When the (001) fcc lead surface (t_film = 12.3 Å) is calculated with WC (remark: doubtful: the k-mesh, or the interpolation on it, may be too coarse), the electronic DOS in a window of about ±0.2 eV centered on the Fermi energy is 0.617 states/eV per atom. We ran r2SCAN on the neutral point defect V_Ga (site 1 of 3) in GaAlN2 (Cm) (periodic cell with 36 atoms) and found that its net spin magnetization integrated over the cell is 3 Bohr magnetons and its maximum atom-resolved spin moment is 0.506 Bohr magnetons. When the point defect Zr_Ti in TiCrCo4 (F-43m) (1-in-4 replacement) is calculated with PBE, the lattice parameter a is 6.674 Å, the ⟨d⟩ from the doped site to its 16 NNs is 2.834 Å and the relative variation of the volume per atom is 2.638 %. When the point defect P_S (site 1 of 2) in GeSSe (P3m1) (with 12.5% phosphorus) is calculated with vdW-DF-C09, the electronic DOS in a window of about ±0.4 eV centered on the Fermi energy is 0.283 states/eV per atom. When ScInN2 (P3m1) is calculated with MACE-MPA-0+D3(BJ) (machine-learned potential) (remark: without LO-TO splitting), the highest optical phonon frequency at Γ is 519 cm^-1. When CuPt-ordered InAlP2 (R3m) is calculated with HSE06@PBE, the computed electronic band gap is 2.06 eV. As measured, In0.5Al0.5P (zincblende random alloy, F-43m) has a smallest direct gap of 2.6 eV (film, low-temperature optical absorption). When a (001)-oriented film of sodium chloride (approx. thickness 14 Å, Li instead of the outermost Na) is calculated with PBEsol, the IP is 7.16 eV. We ran LDA on the (11-20) surface of SnGe2SeTe2 (P3m1) (4.1 Å film) and found that its computed electronic band gap is 0.60 eV. When a (11-20)-oriented film of HfSiC2 (around 10 Å in thickness, indices relative to the ordered structure's axes, outermost Hf exchanged for V) is calculated with vdW-DF-cx, the maximum atom-resolved spin moment is 0.811 Bohr magnetons. We ran HSE06@PBE on a sheet of InGaSe2 (Pmn21) (1 layer) and found that its IP is 6.39 eV. When InAlGa2O6 (R3) is calculated with PBE+D3 (remark: doubtful), the hole eff. mass (directional harmonic avg.) is 1.624 m₀. When N substituting for C (site 2 of 8) in TaSi3C4 (P3m1) (12.5% N) is calculated with r2SCAN, the lattice parameter a is 3.116 Å, the lattice parameter c is 21.21 Å, the ⟨d⟩ from the doped site to its 4 NNs is 2.042 Å and the relative variation of the volume per atom is -1.126 %. We ran LDA on InGaO3 (R3c) and found that its electron effective mass m* is 0.16 m₀. We ran SevenNet-l3i5 (machine-learned potential) on a free-standing 2D crystal of WMoTe3S and found that its enthalpy of formation is -0.33 eV/atom. When the (11-20) InGaP2 surface (R-3m) (t_film = 5.7 Å) is calculated with PET-OMat-S (machine-learned potential), the E_surf is 0.59 J m-2. We ran PET-MAD-S 1.6 (machine-learned potential) on the point defect Hf_Zr in BaZrAg2Sb4 (P4mm) (1-in-4 replacement) and found that its ΔE_sub is 0.64 eV.